Simulation summary

A-La2O3, ε_biax = +2.4% in the (10-10) plane, all other strains zero | HSE06 | calculated smallest direct gap: 5.361 eV; vs expt.: La2O3 (C-form, Ia-3): optical gap 5.6 eV (film, onset of strong absorption, UV absorption edge)
Li3VS2Se2 (Cmm2) | r²SCAN+D3(BJ)-ATM | conduction-band effective mass: 2.09 m0
Rb2PtS2 (Immm) | WC | formation energy: -1.05 eV atom⁻¹
Ba2SnO4 (Fddd) | SCAN+rVV10 | mean atomic volume: 19.9 Å3/atom; vs expt.: Ba2SnO4 (I4/mmm): volume 16.17 Å³/atom (diffraction)
HfNi3 (Pm-3m), on the lattice of HfIr3 | r2SCAN (remark: without LO-TO splitting) | ω_max(Γ): 144 cm-1
CdMgZnSSe2 (Cc), under uniaxial strain of +0.75% in the [010] direction | PBEsol | calculated Eg: 1.52 eV
AuAsO2 (P2_1/m) | SevenNet-l3i5 (machine-learned potential) (remark: doubtful: it relaxed to a cell whose proportions differ from the given one's by over 8%) | mean atomic volume: 16.5 Å3/atom
Ba4ZnIn (P4/mmm), lattice parameters set to Sr4ZnIn values | HSE06 | electronic density of states near the Fermi level (within about 0.2 eV): 0.515 states/eV per atom
wurtzite ZnS (P6_3mc), ε = +2.25% along [1-100], all other strain components zero | HSE06 | calculated smallest direct gap: 3.173 eV; vs expt.: unstrained ZnS (2H, P63mc): band gap 3.91 eV (2 K, gap at Gamma)
Pb4Zr3O10 (I4/mmm) | r2SCAN | lowest Γ-point phonon frequency excluding acoustic modes (imaginary reported as negative): -120.9 cm-1
Sr2Au (Pnnm) | r2SCAN | mean atomic volume: 41.5 Å3/atom
In6NP5 (Pmm2) | PBEsol | mean atomic volume: 23.5 Å3/atom
C40 VSi2 | PBEsol | electronic density of states near the Fermi level (within about 0.2 eV): 0.584 states/eV per atom
Cu2ZnSnSe2Te2 (Fmm2) | PET-OMAD-S (machine-learned potential) | lowest Γ-point phonon frequency excluding acoustic modes (imaginary reported as negative): 50.70 cm-1 | mean phonon thermal conductivity κph at a temperature of 300 K: 5.910 W/(m K) | mean phonon thermal conductivity κph at 300 K, excluding phonon-isotope scattering: 6.007 W/(m K)
La2Y4SnSiC2 (I4/mmm) | HSE06 | calculated Eg: 0.00 eV
Zn4Se2STe (Cm) | HSE06 | calculated Eg: 1.82 eV
NaMgCuSe2 (P2/c) | HSE06 | conduction-band effective mass: 0.32 m0
MgZn4S4Se (R3m), (0001) biaxial strain, ε = +1% | r2SCAN | calculated Eg: 2.21 eV
ScBi3Se6 (R3m) | GW (G0W0 from PBEsol) | calculated Eg: 1.02 eV
SrAuBi (P-6m2) | PBEsol | mean atomic volume: 29.7 Å3/atom; vs expt.: SrAuBi (P63/mmc): volume 28.80 Å³/atom (diffraction)
Cu2Ti (Cmcm) | AM05 | mean atomic volume: 12.9 Å3/atom
PbO (Pnma), at 3 gigapascals | r²SCAN+rVV10 | cell length a: 11.63 Å | unit-cell edge length b: 3.443 Å | c-axis length: 3.454 Å | D_calc: 10.72 g/cm³ | average nearest-neighbor distance ⟨dNN⟩: 2.215 Å | minimum first-shell coordination distance d_min of O: 2.215 Å; vs expt.: PbO (phase not stated) at ambient pressure: density 9.5 g/cm³ (given as specific gravity)
RbAg2H3 (Immm) | DD-PBE0 | calculated Eg: 2.16 eV
1T-PdSe2, under uniaxial strain of +2% in the [0001] direction | r2SCAN | mean transverse normal strain: -0.291 %